Simulation summary

Calculations on rhombohedral lanthanum gallium oxide with DFT-HSE06 yield a calculated E<sub>gap</sub> of 5.49 eV. When LaGaO3 (Pnma) is measured, the band gap is 4.4 eV. Calculations on FeSi-type chromium monogermanide (under 9 GPa) with DFT-r2SCAN yield a calculated E<sub>gap</sub> of 0.00 eV. With DFT-PBEsol, we obtain for Gd<sub>2</sub>CN<sub>2</sub>O<sub>2</sub> (P-3m1, #164) (biaxially strained by -0.8% in the (0001) plane) a calculated E<sub>gap</sub> of 2.85 eV. With r2SCANh, we obtain for La4Sc3InO12 (P-1) a calculated E<sub>gap</sub> of 5.65 eV. With DFT-HSE06, we obtain for tetragonal tungstia (P4/ncc, #130) (remark: doubtful: the cell's symmetry or starting geometry may have kept it from a lower structure) a calculated E<sub>gap</sub> of 1.70 eV. Experiment gives WO3 (P21/c) a band gap of 2.72 eV. Calculations on magnesium metagermanate (MgGeO<sub>3</sub>) (P2<sub>1</sub>/m, #11) (uniaxial strain ∥ [010]: -1.5%) with HSE06+D3 yield a calculated E<sub>gap</sub> of 5.33 eV. Experimentally, unstrained MgGeO3 (Pbca) has an optical gap of 5.68 eV (polycrystal, 295 K, diffuse reflectance). Calculations on Hf<sub>5</sub>C<sub>4</sub>P (Immm, #71) with HISS yield a calculated E<sub>gap</sub> of 0.00 eV. Calculations on Mg2HgZnSeTe3 (Amm2) with GLLB-SC yield a calculated E<sub>gap</sub> of 1.36 eV. Calculations on Al<sub>3</sub>CoTa<sub>2</sub> (P6<sub>3</sub>/mmc, #194) with DFT-HSE06 yield a calculated E<sub>gap</sub> of 0.00 eV. Calculations on PbSnCu<sub>8</sub>Pt<sub>6</sub> (P-1, #2) with r2SCAN+rVV10 yield a calculated E<sub>gap</sub> of 0.00 eV. With HSE06@PBE, we obtain for double perovskite barium yttrium niobate (biaxially strained by +2.4% in the (001) plane) a calculated E<sub>gap</sub> of 4.71 eV. Experiment gives unstrained Ba2YNbO6 (Fm-3m) a band gap of 3.8 eV (powder, diffuse reflectance). Calculations on rock-salt SnTe (Fm-3m) (-1.6% uniaxial strain along [001]) with DFT-HSE06 yield a calculated E<sub>gap</sub> of 0.16 eV. Measurements on unstrained SnTe (rock-salt, Fm-3m) find a band gap of 0.3 eV (0 K, direct). With HSE12s, we obtain for Al<sub>2</sub>PbS<sub>4</sub> (I422, #97) a calculated E<sub>gap</sub> of 3.05 eV. Calculations on Mo<sub>4</sub>SSe<sub>3</sub>Te<sub>4</sub> (Cm, #8) (under +3.6% shear between [010] and [100]) with revTPSS yield a calculated E<sub>gap</sub> of 0.56 eV. With DFT-HSE06, we obtain for Hg7Se5Te2 (R3m) (on the lattice of Cd7Se5Te2) a calculated E<sub>gap</sub> of 0.00 eV. With HLE17, we obtain for corrosive sublimate (HgCl<sub>2</sub>) (Pnma, #62) ((100) biaxial strain, ε<sub>∥</sub> = +4.5%, ε<sub>⊥</sub> = 0) a calculated E<sub>gap</sub> of 3.71 eV. Measurements on unstrained HgCl2 (Pnma) find a band gap of 4.4 eV. Calculations on CdPb<sub>4</sub>Te<sub>5</sub> (I4/mmm, #139) (biaxially strained by -2% in the (001) plane) with DFT-HSE06 yield a calculated E<sub>gap</sub> of 0.58 eV. With SCAN, we obtain for Ba3Nb2TiO9 (P-3m1) a calculated E<sub>gap</sub> of 0.00 eV. Calculations on Zn<sub>3</sub>Mg<sub>3</sub>S<sub>4</sub>Te<sub>2</sub> (P3m1, #156) with LC-ωPBE yield a calculated E<sub>gap</sub> of 5.85 eV. Calculations on Ir<sub>4</sub>Cr (I4/m, #87) with PBEsol+DMFT yield a calculated E<sub>gap</sub> of 0.00 eV. Calculations on Ta4Pt5Pd (P4/mmm) (+4.5% uniaxial strain along [100], other dimensions held) with DFT-PBEsol yield a calculated E<sub>gap</sub> of 0.00 eV. Calculations on Al<sub>9</sub>Cu<sub>4</sub>Ni<sub>2</sub> (P-3m1, #164) (under 15 GPa) with DFT-HSE06 yield a calculated E<sub>gap</sub> of 0.00 eV. With DFT-HSE06, we obtain for CrCs<sub>4</sub>S<sub>4</sub> (I-42m, #121) a calculated E<sub>gap</sub> of 2.34 eV. With DD-PBE0, we obtain for PdSrF<sub>6</sub> (R-3, #148) a calculated E<sub>gap</sub> of 7.36 eV. With TM, we obtain for Ag2CuAlTe4 (I-4) a calculated E<sub>gap</sub> of 0.00 eV. With HSE12s, we obtain for Zr2IClBr4 (Cm) (Cm order with 67% unlike pairs) a calculated E<sub>gap</sub> of 1.10 eV. With DFT-HSE06, we obtain for Ra<sub>2</sub>SH<sub>2</sub> (I4/mmm, #139) a calculated E<sub>gap</sub> of 3.21 eV. With DFT-r2SCAN, we obtain for LuAgTeSe (P2/m) a calculated E<sub>gap</sub> of 0.95 eV. Calculations on ordered Ge<sub>0.125</sub>Si<sub>0.875</sub> (R-3m, #166) ((0001) biaxial strain, ε<sub>∥</sub> = +2.4%, ε<sub>⊥</sub> = 0) with DFT-HSE06 yield a calculated E<sub>gap</sub> of 0.00 eV. Calculations on C8H8Fe2N8O4S2 (P-1) (at 0.5 GPa) with rVV10 (remark: doubtful: the cell isn't fully relaxed) yield a calculated E<sub>gap</sub> of 0.92 eV. With GW (G0W0@PBE), we obtain for CS<sub>14</sub> (R-3m, #166) a calculated E<sub>gap</sub> of 4.18 eV. With B3LYP, we obtain for CH<sub>6</sub>F<sub>6</sub>N<sub>3</sub>As (R-3m, #166) (under 4.5 GPa) a calculated E<sub>gap</sub> of 4.99 eV.